DFT (LDA) gives Pb2LaTaO6 (C2/m, monoclinic) (remark: doubtful: it includes the strain energy of another functional's geometry) a formation energy of -2.58 eV/atom. DFT (PBEsol) gives ordered HfSn0.5Ge0.5O4 (Immm, orthorhombic) (under 7.5 GPa pressure) a volume of 11.3 Å³/atom. DFT (PBE) gives B1 YS a bulk modulus of 94 GPa. When YS (Fm-3m) is measured, the bulk modulus is 93 GPa (powder, high-pressure energy-dispersive XRD). MACE-MPA-0 (machine-learned potential) predicts that ordered Hf0.5Zr0.5O2 (P21, monoclinic) (biaxially strained by -1.5% in the (010) plane) has a volume of 11.3 Å³/atom. DFT (PBEsol) predicts that PdSi (Pnma, orthorhombic) (in the unit cell of PdGe) has a calculated band gap of 0.00 eV. In experiments on unstrained PdSi (B31, Pnma), the band gap is 0 eV (a metal, no gap). DFT (PBE) gives Cd5ZnSSe5 (Pm, monoclinic) (under uniaxial strain of +3.6% in the [010] direction) an energy relative to the unstrained cell of 4.588 meV/atom and a uniaxial stress, positive in tension of 1.527 GPa. DFT (PBEsol) predicts that ordered Ga0.5Al0.5P (P3m1, trigonal) has a lowest optical phonon at the zone centre (negative if imaginary) of 85.65 cm⁻¹, a mean electronic relative permittivity of 9.460 and a long-wavelength refractive index (mean over directions) of 3.076. rSCAN gives AuCu5Sn6 (P-3m1, trigonal) a density of states within about 0.4 eV of the Fermi level of 0.308 states/eV per atom. PET-OMat-S (machine-learned potential) predicts that Te2V2O9 (Fdd2, orthorhombic) (biaxially strained by +3% in the (001) plane) has an energy relative to the unstrained cell of 3.622 meV/atom and a mean in-plane stress, positive in tension of 1.280 GPa. DFT (LDA) gives WMo3N4 (P63mc) (+2% biaxial strain in the (0001) plane) a density of states within about 0.4 eV of the Fermi level of 0.386 states/eV per atom. PET-OMAD-S (machine-learned potential) gives Pt2Pb7Sn (Cm, monoclinic) a formation energy of -0.14 eV/atom. SCAN predicts that cubic LaAlO3 has a volume of 10.9 Å³/atom. Experimentally, LaAlO3 (Pm-3m) has a volume of 11.11 Å³/atom (diffraction). DFT (r2SCAN) gives La4Cr2Os4O19 (I222, orthorhombic) a net magnetic moment of 0.00 μB/atom. DFT (PBEsol) predicts that SrHF (F-43m, cubic) (in the unit cell of BaHF) has a static dielectric constant of 19.7. DFT (r2SCAN) predicts that Ti2NbCN2 (Amm2, orthorhombic) has a longest distance from C to its first shell of neighbours of 2.183 Å. PET-MAD-S 1.6 (machine-learned potential) predicts that ordered Sn0.5Si0.5Ge4C (Cm, monoclinic) (biaxially strained by -0.8% in the (010) plane) has a volume of 19.2 Å³/atom.